Computed values

According to AM05, CoTiF₆ (Fm3̄m) (biaxially strained by -4.5% in the (001) plane, cell otherwise fixed) (remark: not the ground state) has a density of states within about 0.2 eV of the Fermi level of 0.731 states/eV per atom, a spin polarisation near the Fermi level of -100 % and a largest spin moment on one atom of 2.694 μB.
At the r2SCAN level, MoN (P63/mmc) shows a density of states within about 0.2 eV of the Fermi level of 0.374 states/eV per atom.
At the PBE level, PbSnTe₂ (Pmma) ((001) plane strained biaxially by +1%) (remark: doubtful) shows a density of states within about 0.2 eV of the Fermi level of 0.087 states/eV per atom.
At the BLYP level, WGeSn (C2/m) shows a density of states within about 0.2 eV of the Fermi level of 0.351 states/eV per atom.
According to PBEsol, CeB₃C₃ (R3m) (remark: doubtful) has a density of states within about 0.2 eV of the Fermi level of 0.534 states/eV per atom, a spin polarisation near the Fermi level of 23.28 % and a largest spin moment on one atom of 0.121 μB.
According to PBEsol, La₂Ni₂GaAs (Imm2) (biaxially strained by +1.5% in the (001) plane, cell otherwise fixed) has a density of states within about 0.2 eV of the Fermi level of 0.644 states/eV per atom, an energy relative to the unstrained cell of 5.114 meV/atom and a mean in-plane stress, positive in tension of 2.783 GPa.
According to RPBE, Hf₃Ti₂N₅ (R3̄m) ((0001) plane strained biaxially by -2.4%) has a density of states within about 0.2 eV of the Fermi level of 0.387 states/eV per atom.
According to LDA, GaInB₂N₄ (P4/mmm) has a density of states within about 0.2 eV of the Fermi level of 0.092 states/eV per atom.
According to PBE, rock-salt TiN (Fm-3m) (-1.5% uniaxial strain along [001]) has a density of states within about 0.2 eV of the Fermi level of 0.423 states/eV per atom, a mean Fermi velocity of 7.013 10⁵ m/s, an energy relative to the unstrained cell of 4.211 meV/atom and a uniaxial stress, positive in tension of -9.185 GPa.
According to PBEsol, SrZrNi₄P₄ (C2/m) (biaxially strained by -1.5% in the (100) plane, cell otherwise fixed) has a density of states within about 0.2 eV of the Fermi level of 0.314 states/eV per atom, an energy relative to the unstrained cell of 6.952 meV/atom and a mean in-plane stress, positive in tension of -5.683 GPa.
According to rSCAN, B2 PtTi (Pm3̄m) has a density of states within about 0.2 eV of the Fermi level of 1.308 states/eV per atom and a mean Fermi velocity of 4.101 10⁵ m/s.
At the PBEsol level, CrMoN₂ (P3̄m1) ((0001) plane strained biaxially by +1.2%) (remark: doubtful) shows a density of states within about 0.2 eV of the Fermi level of 0.700 states/eV per atom and a mean Fermi velocity of 4.215 10⁵ m/s.
According to WC, YAgO₂ (P6̄m2) (input structure in space group P3m1) (remark: doubtful) has a density of states within about 0.2 eV of the Fermi level of 0.120 states/eV per atom.
According to rSCAN, Ta2W3N5 (P-6m2) has a density of states within about 0.2 eV of the Fermi level of 0.338 states/eV per atom.
According to PBE, tetragonal tungsten disilicide (I4/mmm) ([100] axis strained uniaxially by -1.5%) has a density of states within about 0.2 eV of the Fermi level of 0.098 states/eV per atom, an energy relative to the unstrained cell of 3.749 meV/atom and a uniaxial stress, positive in tension of -5.880 GPa.
According to LDA, WMoSi₄ (C2/m) ([001] axis strained uniaxially by -1.5%) has a density of states within about 0.2 eV of the Fermi level of 0.091 states/eV per atom.
At the LDA level, TiPtS₂Se₂ (P3̄m1) (remark: doubtful) shows a density of states within about 0.2 eV of the Fermi level of 0.319 states/eV per atom.
At the PBE level, KCuMoN₂ (P4̄m2) ([100] axis strained uniaxially by -0.5%) shows a density of states within about 0.2 eV of the Fermi level of 0.579 states/eV per atom, an energy relative to the unstrained cell of 0.238 meV/atom and a uniaxial stress, positive in tension of -0.687 GPa.
According to PBE, L21 FeCo₂Si (remark: doubtful) has a density of states within about 0.2 eV of the Fermi level of 0.783 states/eV per atom and a spin polarisation near the Fermi level of -52.65 %.
At the PBE level, MnCoNi₆ (P4/mmm) ([001] axis strained by -1.5%, remaining dimensions unchanged) shows a density of states within about 0.2 eV of the Fermi level of 1.142 states/eV per atom, a spin polarisation near the Fermi level of -64.12 %, a largest spin moment on one atom of 3.253 μB, an energy relative to the unstrained cell of 2.006 meV/atom and a uniaxial stress, positive in tension of -4.141 GPa.
According to PBEsol, LiInCo₂O₄ (C2/m) (cell parameters taken from LiAgCo₂O₄) has a density of states within about 0.2 eV of the Fermi level of 0.472 states/eV per atom, a spin polarisation near the Fermi level of -99.92 % and a largest spin moment on one atom of 2.512 μB.
At the LDA level, cubic perovskite SRO (under an applied pressure of 5 GPa) shows a density of states within about 0.2 eV of the Fermi level of 0.942 states/eV per atom, a spin polarisation near the Fermi level of 4.66 % and a largest spin moment on one atom of 0.258 μB. In experiments on SrRuO3 (perovskite, Pnma) at ambient pressure, the ordered moment is 1.4 μB (for Ru, neutron diffraction).
According to rSCAN, copper(II) sulfide (CuS) (Fm3̄m) (cell parameters taken from CuSe) has a density of states within about 0.2 eV of the Fermi level of 0.636 states/eV per atom and a mean Fermi velocity of 6.585 10⁵ m/s.
At the PBE level, Mn₃Ga (Fm3̄m) (cell parameters taken from Mn₃Si) shows a density of states within about 0.2 eV of the Fermi level of 1.271 states/eV per atom, a mean Fermi velocity of 1.575 10⁵ m/s, a spin polarisation near the Fermi level of 30.36 % and a largest spin moment on one atom of 1.100 μB. When unstrained Mn3Ga (D0_22, I4/mmm) is measured, the ordered moment is 3.29 μB (for Mn, 2b site, total magnitude, tilted 21 deg from c-axis, neutron diffraction).
According to rev-vdW-DF2, Hf₃ZrCN₃ (Pm) ([100] axis strained uniaxially by +0.8%) has a density of states within about 0.2 eV of the Fermi level of 0.265 states/eV per atom.
At the LDA level, rock-salt niobium nitride (remark: doubtful: the cell's symmetry or starting geometry may have kept it from a lower structure) shows a density of states within about 0.2 eV of the Fermi level of 0.477 states/eV per atom, a mean Fermi velocity of 8.622 10⁵ m/s, a shear modulus (Hill average) of 145.4 GPa, a Young's modulus (Hill average) of 381.7 GPa, an elastic constant C11 of 736.2 GPa and an elastic constant C12 of 141.3 GPa. As measured, it has a shear modulus of 165 GPa (Voigt average of elastic constants measured by neutron scattering), a Young's modulus of 400 GPa (sound velocity), a C11 of 608 GPa (295 K, neutron scattering) and a C12 of 134 GPa (295 K, neutron scattering).
At the r2SCAN level, IrRhPt₆ (P6̄m2) shows a density of states within about 0.2 eV of the Fermi level of 1.733 states/eV per atom.
At the r2SCAN level, HfTaC2 (P4/mmm) shows a density of states within about 0.2 eV of the Fermi level of 0.251 states/eV per atom, a mean Fermi velocity of 8.508 10⁵ m/s, a shear modulus (Hill average) of 215.8 GPa, a Young's modulus (Hill average) of 519.5 GPa, an elastic constant C11 of 565.4 GPa and an elastic constant C12 of 174.7 GPa. Experiment gives HfTaC2 (alloy, Fm-3m) a Young's modulus of 523.8 GPa.
At the PBE level, titanium monosilicide (TiSi) (Cmmm) shows a density of states within about 0.2 eV of the Fermi level of 0.547 states/eV per atom.
According to LDA, O1-CoO2 (P-3m1) has a density of states within about 0.2 eV of the Fermi level of 0.915 states/eV per atom, a mean Fermi velocity of 1.603 10⁵ m/s, a spin polarisation near the Fermi level of -37.40 % and a largest spin moment on one atom of 0.475 μB.
According to PBEsol, TaZrN (P4/nmm) has a density of states within about 0.2 eV of the Fermi level of 0.687 states/eV per atom.
At the PBE level, MgIrAs₂ (R3m) shows a density of states within about 0.2 eV of the Fermi level of 0.535 states/eV per atom and a mean Fermi velocity of 4.735 10⁵ m/s.